As measured, unstrained WO2 (monoclinic, P21/c) has a density of 10.8 g/cm³ (298 K). rutile-type tungsten dioxide (+1% (100) biaxial strain) was studied in r2SCAN, where its c equals 2.713 Å, its theoretical density equals 10.68 g cm⁻³, its nearest-neighbor distance averaged over all atoms equals 1.972 Å, its distance from tungsten to the closest atom in its first coordination shell equals 1.972 Å, its longest W bond length in the first coordination shell equals 2.057 Å and its strain component in the direction normal to (100) equals -1.145 %.

In experiments on unstrained Ta2C (P-3m1), a = 3.097, c = 4.94 Å and the density is 15.1 g/cm³ (298 K). Within r2SCAN, alpha-tantalum hemicarbide (space group P3̄m1, no. 164) (-1.5% (101̄0) biaxial strain) is found to have a c of 4.871 Å, a theoretical density of 15.24 g cm⁻³, a nearest-neighbor distance averaged over all atoms of 2.173 Å, a distance from carbon to the closest atom in its first coordination shell of 2.173 Å, a longest C bond length in the first coordination shell of 2.197 Å and a strain component in the direction normal to (101̄0) of 1.067 %.

Within r2SCAN, Hg₂Zn₃S₂Te₃ (space group R3m, no. 160) (ε_[11̄00] = +1.5%, uniaxial) is found to have a c of 52.31 Å, a theoretical density of 6.271 g cm⁻³, a nearest-neighbor distance averaged over all atoms of 2.532 Å, a distance from zinc to the closest atom in its first coordination shell of 2.314 Å, a longest Zn bond length in the first coordination shell of 2.637 Å and a ⟨ε_⊥⟩ of -0.485 %.

Within PBEsol, UAu₂Sn (space group R3̄m, no. 166) (ε_[11̄00] = +2.25%, uniaxial) is found to have a c of 11.96 Å, a theoretical density of 14.84 g cm⁻³, a nearest-neighbor distance averaged over all atoms of 2.982 Å, a distance from gold to the closest atom in its first coordination shell of 2.975 Å, a longest Au bond length in the first coordination shell of 3.052 Å and a ⟨ε_⊥⟩ of -0.909 %.

NbMo₂O₆ (space group P4₂/mnm, no. 136) (-1.5% (100) biaxial strain) was studied in r2SCAN, where its c equals 8.411 Å, its theoretical density equals 6.242 g cm⁻³, its nearest-neighbor distance averaged over all atoms equals 1.976 Å, its distance from oxygen to the closest atom in its first coordination shell equals 1.938 Å, its longest O bond length in the first coordination shell equals 2.103 Å and its strain component in the direction normal to (100) equals 1.766 %.

Within r2SCAN, CaSb (space group P6₃/mmc, no. 194) (remark: doubtful: the k-mesh, or the interpolation on it, may be too coarse) is found to have a c of 6.565 Å, a theoretical density of 4.119 g cm⁻³, a nearest-neighbor distance averaged over all atoms of 3.216 Å, a distance from calcium to the closest atom in its first coordination shell of 3.216 Å and a longest Ca bond length in the first coordination shell of 3.216 Å.

Within r2SCAN, LiNi₂Al (space group P4/mmm, no. 123) (remark: doubtful) is found to have a c of 5.567 Å.

Within HSE06, SnGe₂SiSe₈ (space group P4̄, no. 81) (+0.5% (100) biaxial strain) is found to have a c of 9.719 Å, a theoretical density of 4.339 g cm⁻³, a nearest-neighbor distance averaged over all atoms of 2.343 Å, a distance from germanium to the closest atom in its first coordination shell of 2.358 Å, a longest Ge bond length in the first coordination shell of 2.382 Å and a strain component in the direction normal to (100) of -0.238 %.

Within r2SCAN+rVV10, W₂Pb₂S₅Se₃ (space group P3m1, no. 156) (under an applied pressure of 2 GPa) (remark: doubtful: two programs disagree under rev-vdW-DF2) is found to have a c of 23.49 Å.

Within HSE06, Li4Sr4Bi3Sb (space group I4mm) (+0.75% uniaxial strain along [100]) is found to have a c of 14.95 Å, a theoretical density of 5.383 g cm⁻³, a nearest-neighbor distance averaged over all atoms of 3.069 Å, a distance from antimony to the closest atom in its first coordination shell of 2.894 Å, a longest Sb bond length in the first coordination shell of 2.894 Å and a ⟨ε_⊥⟩ of -0.192 %.

Measurements on unstrained BaO (halite, Fm-3m) find a density of 6.09 g/cm³ (calculated from molar volume). B8 barium oxide (-1% (101̄0) biaxial strain) was studied in HSE06, where its c equals 6.528 Å, its theoretical density equals 6.311 g cm⁻³, its nearest-neighbor distance averaged over all atoms equals 2.715 Å, its distance from barium to the closest atom in its first coordination shell equals 2.715 Å, its longest Ba bond length in the first coordination shell equals 2.743 Å and its strain component in the direction normal to (101̄0) equals 0.865 %.

Hf₂CrMn₃ (space group R3̄m, no. 166) (+2.4% (101̄0) biaxial strain) was studied in PBEsol, where its c equals 11.97 Å, its theoretical density equals 11.21 g cm⁻³, its nearest-neighbor distance averaged over all atoms equals 2.570 Å, its distance from chromium to the closest atom in its first coordination shell equals 2.437 Å, its longest Cr bond length in the first coordination shell equals 2.466 Å and its strain component in the direction normal to (101̄0) equals -2.655 %.

PuGe (space group Pnma, no. 62) was studied in PBEsol (remark: doubtful), where its c equals 5.255 Å.

Mg₂In₃ (space group R3̄m, no. 166) (-4.5% (112̄0) biaxial strain) was studied in r2SCAN, where its c equals 34.06 Å, its theoretical density equals 5.659 g cm⁻³, its nearest-neighbor distance averaged over all atoms equals 2.938 Å, its distance from indium to the closest atom in its first coordination shell equals 2.937 Å, its longest In bond length in the first coordination shell equals 3.616 Å and its strain component in the direction normal to (112̄0) equals 6.442 %.

ScInS₂ (space group P6₃/mmc, no. 194) (+1% (101̄0) biaxial strain) was studied in HSE06, where its c equals 15.09 Å, its theoretical density equals 4.055 g cm⁻³, its nearest-neighbor distance averaged over all atoms equals 2.731 Å, its distance from indium to the closest atom in its first coordination shell equals 3.166 Å, its longest In bond length in the first coordination shell equals 3.193 Å and its strain component in the direction normal to (101̄0) equals -0.568 %.

ordered CdSe₀.₅Te₀.₅ (space group P4̄m2, no. 115) (ε_[100] = +1%, uniaxial) was studied in r2SCAN, where its c equals 6.280 Å, its theoretical density equals 5.583 g cm⁻³, its nearest-neighbor distance averaged over all atoms equals 2.721 Å, its distance from tellurium to the closest atom in its first coordination shell equals 2.816 Å, its longest Te bond length in the first coordination shell equals 2.818 Å and its ⟨ε_⊥⟩ equals -0.358 %.

lithium aluminum selenide (space group I4̄2d, no. 122) was studied in PBEsol (remark: doubtful), where its c equals 10.69 Å.

Within r2SCAN, Co4Ag3 (space group R-3m) (+1.5% uniaxial strain along [11-20]) is found to have a c of 46.12 Å, a theoretical density of 9.644 g cm⁻³, a nearest-neighbor distance averaged over all atoms of 2.508 Å, a distance from silver to the closest atom in its first coordination shell of 2.675 Å, a longest Ag bond length in the first coordination shell of 2.972 Å and a ⟨ε_⊥⟩ of -0.501 %.

FeTi2Si2 (space group P4/mbm) (+1.5% biaxial strain in the (100) plane) was studied in PBEsol, where its c equals 3.838 Å, its theoretical density equals 4.995 g cm⁻³, its nearest-neighbor distance averaged over all atoms equals 2.392 Å, its distance from titanium to the closest atom in its first coordination shell equals 2.520 Å, its longest Ti bond length in the first coordination shell equals 3.172 Å and its strain component in the direction normal to (100) equals -1.409 %.

In experiments on unstrained SrRuO3 (orthorhombic, Pnma), the density is 6.484 g/cm³. Within r2SCAN, SRO (space group I4/mcm, no. 140) (+1.2% (100) biaxial strain) is found to have a c of 8.088 Å, a theoretical density of 6.365 g cm⁻³, a nearest-neighbor distance averaged over all atoms of 2.111 Å, a distance from strontium to the closest atom in its first coordination shell of 2.578 Å, a longest Sr bond length in the first coordination shell of 3.069 Å and a strain component in the direction normal to (100) of -1.070 %.

Experiment gives CS2 (Cmce) a = 6.344, b = 5.524, c = 8.997 Å (single crystal, 143 K, single-crystal X-ray diffraction, on the paper's own axes). carbon disulfide (space group Cmce, no. 64) was studied in HSE06+D3 (remark: doubtful: two programs disagree under rVV10), where its c equals 9.582 Å.

Experimentally, unstrained Cu2HgGeS4 (stannite, I-42m) has a = 5.49, c = 10.55 Å (300 K) and a density of 5.53 g/cm³ (300 K, X-ray). stannite-type Cu₂HgGeS₄ (-2% (100) biaxial strain) was studied in HSE06, where its c equals 10.39 Å, its theoretical density equals 5.526 g cm⁻³, its nearest-neighbor distance averaged over all atoms equals 2.293 Å, its distance from mercury to the closest atom in its first coordination shell equals 2.555 Å, its longest Hg bond length in the first coordination shell equals 2.555 Å and its strain component in the direction normal to (100) equals 2.443 %.

Measurements on unstrained TaP (I41md) find a density of 11.1 g/cm³. Measurements on unstrained TaP (NbAs type, I41md) find a = 3.319, c = 11.341 Å. Within r2SCAN, tantalum phosphide (space group I4₁md, no. 109) (-3% (100) biaxial strain) is found to have a c of 11.08 Å, a theoretical density of 11.55 g cm⁻³, a nearest-neighbor distance averaged over all atoms of 2.495 Å, a distance from phosphorus to the closest atom in its first coordination shell of 2.477 Å, a longest P bond length in the first coordination shell of 2.516 Å and a strain component in the direction normal to (100) of 2.723 %.

Within r2SCAN, Cs₂RuCl₅Br (space group I4mm, no. 107) (ε_[100] = -0.75%, uniaxial) is found to have a c of 10.31 Å, a theoretical density of 3.735 g cm⁻³, a nearest-neighbor distance averaged over all atoms of 2.652 Å, a distance from chlorine to the closest atom in its first coordination shell of 2.338 Å, a longest Cl bond length in the first coordination shell of 2.361 Å and a ⟨ε_⊥⟩ of 0.192 %.

Measurements on unstrained Cu2HgSnTe4 (stannite, I-42m) find a density of 6.76 g/cm³ (300 K, X-ray). Measurements on unstrained Cu2HgSnTe4 (tetragonal, I-42m) find c = 12.28 Å. stannite Cu₂HgSnTe₄ (+3% (100) biaxial strain) was studied in r2SCAN, where its c equals 12.74 Å, its theoretical density equals 6.420 g cm⁻³, its nearest-neighbor distance averaged over all atoms equals 2.662 Å, its distance from copper to the closest atom in its first coordination shell equals 2.600 Å, its longest Cu bond length in the first coordination shell equals 2.605 Å and its strain component in the direction normal to (100) equals -3.735 %.

V₈Zn (space group I4/mmm, no. 139) (ε_[100] = +1%, uniaxial) was studied in r2SCAN, where its c equals 3.085 Å, its theoretical density equals 6.520 g cm⁻³, its nearest-neighbor distance averaged over all atoms equals 2.558 Å, its distance from zinc to the closest atom in its first coordination shell equals 2.632 Å, its longest Zn bond length in the first coordination shell equals 3.085 Å and its ⟨ε_⊥⟩ equals -0.483 %.

As measured, unstrained S (rhombohedral, S6 rings, R-3) has a = 10.818, c = 4.28 Å (298 K, X-ray diffraction). Within HSE06+D3, rhombohedral sulfur (space group R3̄, no. 148) (-0.75% (112̄0) biaxial strain) (remark: doubtful: two programs disagree under rev-vdW-DF2) is found to have a c of 4.498 Å.

When unstrained La2NiGa10 (Ce2NiGa10 type, I4/mmm) is measured, a = 4.292, c = 26.41 Å. Within r2SCAN, La₂NiGa₁₀ (space group I4/mmm, no. 139) (+1% (100) biaxial strain) is found to have a c of 26.34 Å, a theoretical density of 6.932 g cm⁻³, a nearest-neighbor distance averaged over all atoms of 2.614 Å, a distance from nickel to the closest atom in its first coordination shell of 2.495 Å, a longest Ni bond length in the first coordination shell of 2.528 Å and a strain component in the direction normal to (100) of -1.107 %.

Experimentally, unstrained NpO2F2 (UO2F2 type, R-3m) has a = 4.178, c = 15.8 Å. Experimentally, unstrained NpO2F2 (rhombohedral, R-3m) has a density of 6.41 g/cm³. neptunyl fluoride (space group R3̄m, no. 166) (ε_[112̄0] = +1%, uniaxial) was studied in rVV10, where its c equals 14.85 Å, its theoretical density equals 6.595 g cm⁻³, its nearest-neighbor distance averaged over all atoms equals 2.038 Å, its distance from oxygen to the closest atom in its first coordination shell equals 1.774 Å, its longest O bond length in the first coordination shell equals 1.774 Å and its ⟨ε_⊥⟩ equals -0.307 %.

AmNTe (space group P4/nmm) was studied in rVV10 (remark: doubtful), where its c equals 7.900 Å.

Within r2SCAN, Sc₂SiSe (space group R3̄m, no. 166) (ε_[112̄0] = +3%, uniaxial) is found to have a c of 19.20 Å, a theoretical density of 3.893 g cm⁻³, a nearest-neighbor distance averaged over all atoms of 2.714 Å, a distance from scandium to the closest atom in its first coordination shell of 2.690 Å, a longest Sc bond length in the first coordination shell of 2.830 Å and a ⟨ε_⊥⟩ of -0.781 %.

arsenic pentaselenide (space group C2/m, no. 12) was studied in rev-vdW-DF2 (remark: doubtful), where its c equals 8.183 Å.